{"compound": "Mn2C", "space_group": "#140", "method": "LDA", "magnetic moment per atom [μB/atom]": 0.2}
{"compound": "FeIr3", "space_group": "#123", "system": "+1.2% biaxial strain in the (110) plane", "method": "AM05", "magnetic moment per atom [μB/atom]": 0.0}
{"compound": "La2FeZnO6", "space_group": "#148", "system": "at 20 GPa", "method": "GGA-PBEsol", "magnetic moment per atom [μB/atom]": 0.2}
{"compound": "Fe7Pd", "space_group": "#229", "method": "r2SCAN+SOC", "magnetic moment per atom [μB/atom]": 2.5}
{"compound": "NbCoNiAl", "space_group": "F-43m", "system": "at 4.5 GPa", "method": "mBEEF", "magnetic moment per atom [μB/atom]": 0.4}
{"compound": "NiSnO3", "space_group": "#148", "system": "-2.25% uniaxial strain along [11-20]", "method": "PBEsol+SOC", "magnetic moment per atom [μB/atom]": 0.4}
{"compound": "Ba2SnMnO6", "space_group": "#225", "method": "GGA-PBEsol", "remark": "not the ground state", "magnetic moment per atom [μB/atom]": 0.3}
{"compound": "TaCo2Ga", "space_group": "#225", "system": "-3.6% biaxial strain in the (001) plane, other dimensions held", "method": "GGA-PBEsol", "magnetic moment per atom [μB/atom]": 0.4}
{"compound": "TaVPt6", "space_group": "Cmmm", "system": "+2.4% biaxial strain in the (001) plane", "method": "vdW-DF", "magnetic moment per atom [μB/atom]": 0.1}
{"compound": "ScPt2Ni", "space_group": "#123", "method": "SCAN", "magnetic moment per atom [μB/atom]": 0.2}
{"compound": "CoFeO3", "space_group": "#161", "method": "MS1", "magnetic moment per atom [μB/atom]": 0.0}
{"compound": "TiCo2Sn", "space_group": "I4/mmm", "measured": "TiCo2Sn (full Heusler, Fm-3m): saturation moment per atom = 0.49 μB", "method": "LDA", "magnetic moment per atom [μB/atom]": 0.4}
{"compound": "CrIr5", "space_group": "#65", "method": "GGA-PBEsol", "remark": "doubtful: two programs disagree under PBEsol", "magnetic moment per atom [μB/atom]": 0.1}
{"compound": "half-Heusler MnCoTe", "system": "-1.5% uniaxial strain along [111]", "method": "GGA-PBEsol", "magnetic moment per atom [μB/atom]": 1.3}
{"compound": "Co2NiAl", "space_group": "#123", "method": "mBEEF", "magnetic moment per atom [μB/atom]": 0.7}
{"compound": "Mn2CoGe", "space_group": "#216", "measured": "saturation moment per atom = 0.7475 μB (polycrystal, 5 K, SQUID)", "method": "r2SCAN+rVV10", "remark": "doubtful: the run may have ended in a false, metastable or unconverged electronic or spin state", "magnetic moment per atom [μB/atom]": 2.2}